Calculated properties

At the r2SCAN+SOC level, a neutral barium vacancy (V$_{Ba}$) (6-fold site) in barium orthogermanate (P2$_{1}$/m) (28-atom cell) shows a theoretical widest band gap in the vicinity of the Fermi level of 4.090 eV and a theoretical HOMO-LUMO gap of 4.090 eV.
According to LDA, Si6Ge5S (Cm) (close pair) has a theoretical widest band gap in the vicinity of the Fermi level of 0.404 eV and a theoretical HOMO-LUMO gap of 0.000 eV.
At the HSE06 level, CuIn$_{5}$S$_{4}$Se$_{4}$ (P$\bar{4}$2m) shows a theoretical widest band gap in the vicinity of the Fermi level of 1.360 eV and a theoretical HOMO-LUMO gap of 1.360 eV. Experimentally, CuIn5S4Se4 (phase not stated) has a band gap of 1.3 eV (film, spray pyrolysis).
At the HSE06 level, a neutral aluminum vacancy (V$_{Al}$) (next to 1 N) in In$_{3}$Al$_{2}$NP$_{4}$ (Cm) (30-atom cell) shows a theoretical widest band gap in the vicinity of the Fermi level of 0.972 eV and a theoretical HOMO-LUMO gap of 0.000 eV.
According to mBJ, substitutional lanthanum on the hafnium site (La$_{Hf}$) (site 1 of 2) in ordered HfGe$_{0.5}$Si$_{0.5}$O$_{4}$ (C2) (1 in 4) has a theoretical widest band gap in the vicinity of the Fermi level of 5.037 eV and a theoretical HOMO-LUMO gap of 0.280 eV.
According to r2SCAN, Ge substituting for In (site 2 of 2) in In2Al3BAs6 (Cm) (1 in 6) has a theoretical widest band gap in the vicinity of the Fermi level of 0.676 eV and a theoretical HOMO-LUMO gap of 0.000 eV.
According to HSE06, RaCd2Sb2 (P-3m1) has a theoretical widest band gap in the vicinity of the Fermi level of 0.459 eV and a theoretical HOMO-LUMO gap of 0.459 eV.
At the r2SCANh level, neutral gallium on the boron site (Ga$_{B}$) (site 1 of 3) in GaBP$_{2}$ (Pm) (24-atom cell) shows a theoretical widest band gap in the vicinity of the Fermi level of 1.144 eV and a theoretical HOMO-LUMO gap of 1.144 eV.
According to r2SCAN+D3(BJ)-ATM, SrCuTeF (P4/nmm) has a theoretical widest band gap in the vicinity of the Fermi level of 1.828 eV and a theoretical HOMO-LUMO gap of 1.828 eV.
At the HSE06 level, KAg$_{2}$AlF$_{6}$ (R$\bar{3}$) shows a theoretical widest band gap in the vicinity of the Fermi level of 4.542 eV and a theoretical HOMO-LUMO gap of 4.542 eV.
According to evGW@r2SCAN, Cd$_{6}$Se$_{5}$Te (Pmm2) has a theoretical widest band gap in the vicinity of the Fermi level of 1.155 eV and a theoretical HOMO-LUMO gap of 1.155 eV.
At the revM06 level, ZrSn$_{3}$Se$_{8}$ (P$\bar{1}$) shows a theoretical widest band gap in the vicinity of the Fermi level of 1.804 eV and a theoretical HOMO-LUMO gap of 1.804 eV.
At the PBEsol level, a neutral indium vacancy (V$_{In}$) (site 5 of 7) in ordered In$_{0.875}$Al$_{0.125}$P$_{0.5}$As$_{0.5}$ (Pm) (32-atom cell) shows a theoretical widest band gap in the vicinity of the Fermi level of 0.212 eV and a theoretical HOMO-LUMO gap of 0.000 eV.
According to SCAN0, AlBr$_{4}$ (P$\bar{1}$) has a theoretical widest band gap in the vicinity of the Fermi level of 4.424 eV and a theoretical HOMO-LUMO gap of 4.424 eV.
According to HSE06+D3, Bi$_{2}$OS$_{2}$ (P4/nmm) (remark: doubtful: differences from other cells or methods may come from unequal k-meshes, smearings or other settings) has a theoretical widest band gap in the vicinity of the Fermi level of 1.292 eV and a theoretical HOMO-LUMO gap of 1.292 eV. Experimentally, it has a band gap of 0.99 eV (tetragonal layered, CeOBiS2 type, powder, diffuse reflectance).
According to HSE06, O substituting for S (next to 4 Sn and 2 Sr) in SrSnS2 (Pmc21) (1 in 16) has a theoretical widest band gap in the vicinity of the Fermi level of 0.349 eV and a theoretical HOMO-LUMO gap of 0.349 eV.
According to HSE06, substitutional zirconium on the tantalum site (Zr$_{Ta}$) in Ta$_{2}$VO$_{6}$ (P4$_{2}$/mnm) (1 in 8) (remark: not the ground state) has a theoretical widest band gap in the vicinity of the Fermi level of 0.938 eV, a theoretical HOMO-LUMO gap of 0.000 eV, a total spin magnetic moment of the cell of 11 Bohr magnetons and a maximum site-projected spin moment of 2.245 Bohr magnetons.
According to r2SCANh, substitutional selenium on the oxygen site (Se$_{O}$) (site 3 of 6) in ZnIn$_{2}$VO$_{6}$ (P1) (1 in 18) has a theoretical widest band gap in the vicinity of the Fermi level of 1.941 eV, a theoretical HOMO-LUMO gap of 1.941 eV, a total spin magnetic moment of the cell of 3 Bohr magnetons and a maximum site-projected spin moment of 1.004 Bohr magnetons.
According to LDA, InGaAl4As6 (Pm) has a theoretical widest band gap in the vicinity of the Fermi level of 0.867 eV and a theoretical HOMO-LUMO gap of 0.867 eV.
At the HSE06 level, substitutional germanium on the antimony site (Ge$_{Sb}$) (site 3 of 4) in In$_{3}$GaAl$_{2}$Sb$_{6}$ (Pmm2) (1 in 24) shows a theoretical widest band gap in the vicinity of the Fermi level of 0.811 eV and a theoretical HOMO-LUMO gap of 0.000 eV.
According to revTPSS, scheelite-type yttrium orthovanadate has a theoretical widest band gap in the vicinity of the Fermi level of 2.898 eV and a theoretical HOMO-LUMO gap of 2.898 eV. As measured, YVO4 (I41/amd) has a band gap of 3.8 eV.
At the PBEsol level, Li2AgBiCl6 (R3) shows a theoretical widest band gap in the vicinity of the Fermi level of 2.857 eV and a theoretical HOMO-LUMO gap of 2.857 eV.
According to GAM, a neutral O vacancy in MgAs2O6 (P-31m) (27-atom cell) has a theoretical widest band gap in the vicinity of the Fermi level of 1.900 eV and a theoretical HOMO-LUMO gap of 1.900 eV.
At the HLE16 level, La$_{3}$CuSiS$_{7}$ (P6$_{3}$) shows a theoretical widest band gap in the vicinity of the Fermi level of 0.954 eV and a theoretical HOMO-LUMO gap of 0.954 eV.
According to optB88-vdW, substitutional nickel on the sulfur site (Ni$_{S}$) (site 3 of 3) in hafnium trisulfide (P2$_{1}$/m) (8.33% Ni) has a theoretical widest band gap in the vicinity of the Fermi level of 0.652 eV and a theoretical HOMO-LUMO gap of 0.652 eV. As measured, undoped HfS3 (monoclinic P2_1/m, P21/m) has a band gap of 2.45 eV (single crystal, UV-VIS absorption).
At the HSE06 level, Rb$_{3}$K$_{3}$Pd$_{3}$SiC$_{5}$ (P3) (far pair) shows a theoretical widest band gap in the vicinity of the Fermi level of 1.597 eV, a theoretical HOMO-LUMO gap of 1.597 eV and a pairwise interaction energy ΔE$_{int}$ (positive = repulsive) of -0.502 eV.
At the GW (G₀W₀@r2SCAN) level, γ-tungsten trioxide (remark: doubtful: the cell's symmetry or starting geometry may have kept it from a lower structure) shows a theoretical widest band gap in the vicinity of the Fermi level of 3.044 eV and a theoretical HOMO-LUMO gap of 3.044 eV. As measured, it has a band gap of 2.8 eV (approximate).
According to HSE06, YSc5InN7 (R3m) has a theoretical widest band gap in the vicinity of the Fermi level of 1.290 eV and a theoretical HOMO-LUMO gap of 1.290 eV.
According to TM, Ag substituting for Mg in MgAl2GeO6 (C2/c) (1 in 4) has a theoretical widest band gap in the vicinity of the Fermi level of 2.488 eV and a theoretical HOMO-LUMO gap of 0.467 eV.
According to LDA, Te substituting for S (site 1 of 3) in Ag2CdSiS4 (Pmn21) (6.25% Te) has a theoretical widest band gap in the vicinity of the Fermi level of 0.888 eV and a theoretical HOMO-LUMO gap of 0.888 eV. When undoped Ag2CdSiS4 (Pmn21) is measured, the band gap is 2.56 eV (powder, diffuse reflectance).
According to HSE06, neutral lead on the selenium site (Pb$_{Se}$) (next to 3 Ba, 2 Pb and 1 Sr) in Ba$_{2}$SrPbSe$_{4}$ (P2/m) (32-atom cell) has a theoretical widest band gap in the vicinity of the Fermi level of 0.576 eV, a theoretical HOMO-LUMO gap of 0.576 eV, a total spin magnetic moment of the cell of 2 Bohr magnetons and a maximum site-projected spin moment of 0.702 Bohr magnetons.
According to sX-LDA, ilmenite-type magnesium titanate has a theoretical widest band gap in the vicinity of the Fermi level of 5.306 eV and a theoretical HOMO-LUMO gap of 5.306 eV. Measurements on MgTiO3 (R-3) find a band gap of 3.7 eV (geikielite).